Simulation summary

We ran LDA on a 2D form of As<sub>2</sub>Se<sub>3</sub> and found that its calculated band gap is 0.8 eV.

When orthorhombic AgIn<sub>2</sub>Bi (Cmmm) (in the AgIn<sub>2</sub>Sn lattice) is calculated with LDA, the calculated band gap is 0.0 eV.

When rhombohedral AuSbS<sub>2</sub> (R3m) is calculated with vdW-DF, the calculated band gap is 0.3 eV.

When cubic CsCu<sub>3</sub>HfSe<sub>4</sub> (P-43m) (in the RbCu<sub>3</sub>HfSe<sub>4</sub> lattice) is calculated with PBEsol, the calculated band gap is 0.9 eV.

We ran RPBE on tetragonal CaCdO<sub>2</sub> (P4/mmm) and found that its calculated band gap is 0.0 eV. In experiments on Cd0.5Ca0.5O (alloy, Fm-3m), the optical gap is 2.83 eV.

When orthorhombic Sr<sub>2</sub>TeCl<sub>2</sub> (Ibam) is calculated with PBE, the calculated band gap is 2.6 eV.

When orthorhombic NiCuSnBi (Pmm2) is calculated with PBE, the calculated band gap is 0.0 eV.

We ran HSE06@PBE on orthorhombic Ta<sub>2</sub>O<sub>5</sub> (Cmmm) and found that its calculated band gap is 4.0 eV. Experiment gives Ta2O5 (phase not stated) a band gap of 3.9 eV.

When Ta (Fm-3m) is calculated with WC, the calculated band gap is 0.0 eV. Experiment gives Ta (Im-3m) a band gap of 0 eV (a metal, no gap).

When GaAl3N4 (P3m1) (+1.6% uniaxial strain along [0001], other dimensions held) is calculated with GW (G₀W₀@PBE), the calculated band gap is 4.8 eV. In the lab, GaAl3N4 (alloy, P63mc) shows a band gap of 5.2 eV (film, doped, 295 K, photoluminescence).

When trigonal ordered Ga<sub>0.5</sub>Al<sub>0.5</sub>N (P3m1) (+1% biaxial strain parallel to (0001)) is calculated with PBEsol, the calculated band gap is 2.6 eV.

We ran optB88-vdW on MoReS2Se2 (P-6m2) (+1.5% uniaxial strain along [11-20], other dimensions held) and found that its calculated band gap is 0.0 eV.

When 2H-SiC (P6<sub>3</sub>mc) is calculated with HSE06@PBE, the calculated band gap is 3.2 eV. Measurements on it find a band gap of 3.3 eV (2H).

When VPO5 (C2/m) (+3% shear strain between [010] and [100]) is calculated with HSE06, the calculated band gap is 3.3 eV.

When zinc blende Si<sub>0.5</sub>Ge<sub>0.5</sub> (F-43m) is calculated with PW91, the calculated band gap is 0.6 eV. Measurements on Si0.5Ge0.5 (alloy, amorphous) find an optical gap of 1.43 eV (film, hydrogenated a-Si,Ge:H, about 50 at.% Ge, magnetron sputtered, Tauc plot).

When tetragonal ZnMn<sub>2</sub>O<sub>4</sub> (I4<sub>1</sub>/amd) is calculated with PBEsol, the calculated band gap is 0.6 eV. When it is measured, the band gap is 1.7 eV (spinel, p-type).